DFT results

Ag2Ga2TeSe3 (P1); GGA-PBEsol; volume 25 Å³/atom
LaRh2Si2N (I4/mmm); GGA-PBEsol; volume 16 Å³/atom
PdAuIn2 (Fm-3m); GGA-PBEsol; volume 18 Å³/atom
PtTa2S6 (C2/m); r²SCAN+D3(BJ); volume 19 Å³/atom
Mg6ZnAl (Cmmm); GGA-PBEsol; volume 20 Å³/atom
Cs2TaBr2Cl2I2 (Fmmm); r²SCAN+SOC; volume 38 Å³/atom
Hf5NbC3 (P31m); HSE06; volume 16 Å³/atom
MgYCu4 (F-43m); r²SCAN; volume 15 Å³/atom
CuHgInTe3 (Cm); r²SCAN; volume 32 Å³/atom
m-lithium zirconate; SevenNet-l3i5 (machine-learned potential); volume 11 Å³/atom
BeCd4S2Te3 (Cm); r²SCAN; volume 29 Å³/atom
wurtzite magnesium sulfide (P63mc); HSE06; volume 23 Å³/atom; vs experiment: MgS (Fm-3m): volume 17.61 Å³/atom (diffraction)
Co2WSiGe (Cmcm); HSE06; volume 13 Å³/atom
Sn2SiGeN4 (Cm); GGA-PBEsol; volume 13 Å³/atom
RuCo4Si5 (Cmmm); GGA-PBEsol; volume 11 Å³/atom
NaGeSbTe3 (Cm); GGA-PBEsol; volume 29 Å³/atom
Pt3RhAl4 (Im-3m); SOGGA; volume 14 Å³/atom
niobium diselenide (Cmcm); r²SCAN+D3(BJ); volume 22 Å³/atom; vs experiment: NbSe2 (P-6m2): volume 21.56 Å³/atom (diffraction)
Ti2FePdSb2 (I-42d); MACE-MPA-0 (machine-learned potential); volume 18 Å³/atom
SnPbGe5Se5Te2 (Imm2); r²SCAN; volume 27 Å³/atom
In3Al2P5 (I-4m2); HSE06; volume 23 Å³/atom
Ta4CN (C2/m); GGA-PBEsol; volume 13 Å³/atom
YSc4GaN6 (P3m1); GGA-PBEsol (remark: doubtful: it relaxed to a cell whose proportions differ from the given one's by over 8%); volume 11 Å³/atom
AgCu9 (P4/mmm); SevenNet-l3i5 (machine-learned potential); volume 12 Å³/atom
In3Ga2Te5 (I4/mmm); PET-OMat-S (machine-learned potential); volume 29 Å³/atom
TaWMo2Ge4Si4 (Imm2); PET-OMAD-S (machine-learned potential); volume 14 Å³/atom
Rh4Cu3Ag2 (Imm2); GGA-PBEsol; volume 14 Å³/atom
La4PtCu3 (Pmm2); r²SCAN+rVV10; volume 25 Å³/atom
BaCoAuP (P4/nmm); SevenNet-l3i5 (machine-learned potential); volume 22 Å³/atom
CrPt5 (Cmmm); PET-OMat-S (machine-learned potential); volume 15 Å³/atom
Rh4Ni (I4/m); GGA-PBEsol; volume 13 Å³/atom
PdTeI2 (P21/m); rev-vdW-DF2 (remark: doubtful: this method may have relaxed the cell to another structure than the given one); volume 31 Å³/atom